Computed values

At the r2SCAN level, ordered InP₀.₂₅As₀.₇₅ [R3m] (+1.2% [112̄0] uniaxial strain) shows a theoretical smallest direct gap of 0.196 eV. At the PBEsol level, InLa₃B [Pm3̄m] shows a Poisson's ratio (Hill average) of 0.271, a longitudinal speed of sound in a polycrystal of 3.717 km/s, a transverse speed of sound in a polycrystal of 2.083 km/s and an elastic Debye temperature of 224.2 K. At the r2SCAN level, AlMn₂B₂ MAB phase shows a magnetic moment of 0.8 μB per atom. According to PET-OMat-S (machine-learned potential), B20 CoSi (+0.5% (001) biaxial strain) has a volume of 11 Å³ per atom. According to PBE, MgAu [P6₃/mmc] has a theoretical band gap of 0.0 eV. According to PET-OMat-S (machine-learned potential), CaZrCo4Si4 [C2/m] has a shear modulus (Hill average) of 90.50 GPa and a Young's modulus (Hill average) of 225.2 GPa. According to PBE+U, Al₄Gd₃SmO₁₂ [Pm] has a volume of 11 Å³ per atom. According to PET-OMAD-S (machine-learned potential), alpha-Pt₂Si (-0.5% (001) biaxial strain) (remark: doubtful) has an energy relative to the unstrained cell of 0.250 meV/atom and a mean in-plane stress, positive in tension of -0.450 GPa. According to optB88-vdW, ordered Ge₀.₅Sn₀.₅S₀.₅Se₀.₅ [R3m] has an elastic constant C13 of 25.01 GPa, an elastic constant C33 of 36.20 GPa, an elastic constant C44 of 25.71 GPa, a Poisson's ratio (Hill average) of 0.259, a longitudinal speed of sound in a polycrystal of 3.610 km/s and a transverse speed of sound in a polycrystal of 2.059 km/s. At the LDA level, Rh₃Ge [Pm3̄m] shows a formation energy of -0.2 eV per atom. At the HSE06@PBE level, ordered Ge₁.₅Si₁.₅N₄ [C2] (+1.5% (001) biaxial strain) shows a theoretical smallest direct gap of 4.354 eV. At the SevenNet-0 (machine-learned potential) level, InSc₄YN₆ [C2/m] (+1.6% (001) biaxial strain) shows a volume of 13 Å³ per atom. According to PBE, BePtS3 [Cmcm] (at 4 GPa) has a density of 5.646 g/cm³, a mean distance to the nearest neighbour of 2.147 Å and a mean distance from the S site to its first shell of neighbours of 2.129 Å. According to LAK, ordered Ba₀.₅Sr₀.₅ZrO₃ [P4/mmm] has a volume of 15 Å³ per atom. At the PBEsol level, NbSi₃C₄ [P3m1] shows a volume of 11 Å³ per atom. According to r2SCAN, SnIn [Cmme] (-1.5% (100) biaxial strain) has a density of states within about 0.2 eV of the Fermi level of 0.470 states/eV per atom and a mean Fermi velocity of 10.63 10⁵ m/s. According to PBEsol, ordered ZnS₀.₅Te₀.₅ [R3m] (+0.8% (0001) biaxial strain) (remark: without LO-TO splitting) has a highest zone-center phonon of 296 cm⁻¹. At the SevenNet-0 (machine-learned potential) level, a 2D slab of PtSSe shows a lowest optical phonon at the zone centre (negative if imaginary) of 117.2 cm⁻¹. According to r²SCAN+rVV10, 1T-HfSe₂ [P3̄m1] (-0.5% (0001) biaxial strain) has an electron effective mass of 0.47 electron masses. According to MACE-MPA-0 (machine-learned potential), Hf₅CP₄ [R3̄m] has a formation energy of -1.2 eV per atom. According to HSEsol, KMgNiO6I [P312] has a theoretical band gap of 3.9 eV. According to r²SCAN+D3(BJ), MoNbS₃Se [P3m1] (P = 1 GPa) has a volume of 19 Å³ per atom. Experimentally, Al2O3 (R-3c) has a volume of 8.47 Å³/atom (diffraction). According to rigid-ion Morse (force field), Al2O3 [R-3] has a volume of 9 Å³ per atom. According to PBE, SnGeO4 [I41md] (+3% biaxial strain in the (001) plane) has an electron effective mass of 0.18 electron masses.